According to DFT-PBE, CuS (F-43m) has a cell volume per atom of 17.8 Å³ per atom. Experiment gives CuS (P63/mmc) a volume of 17.04 Å³/atom (diffraction).
According to SevenNet-0 (machine-learned potential), Na3TlF6 (Fm-3m, no. 225) has a cell volume per atom of 16.7 Å³ per atom.
According to PET-MAD-S 1.6 (machine-learned potential), ScIn4AlN6 (Cm, no. 8) (+1% uniaxial strain along [100]) has a cell volume per atom of 14.5 Å³ per atom.
According to DFT-PBEsol, SnSi4Ge5 (I-4m2, no. 119) (-3.6% biaxial strain in the (001) plane) has a cell volume per atom of 21.8 Å³ per atom.
According to DFT-r2SCAN, Hf4ZrC5 (I4/mmm, no. 139) (+1.5% biaxial strain in the (001) plane) has a cell volume per atom of 12.9 Å³ per atom.
At the PBE+D3(BJ) level, WSSe (P-6m2, no. 187) shows a cell volume per atom of 18.6 Å³ per atom.
According to DFT-r2SCAN, Co3TlN (Pm-3m, no. 221) (no spin) has a cell volume per atom of 11.3 Å³ per atom.
According to PBE+U, Tm2Mn2O7 (Fd-3m) has a cell volume per atom of 11.2 Å³ per atom.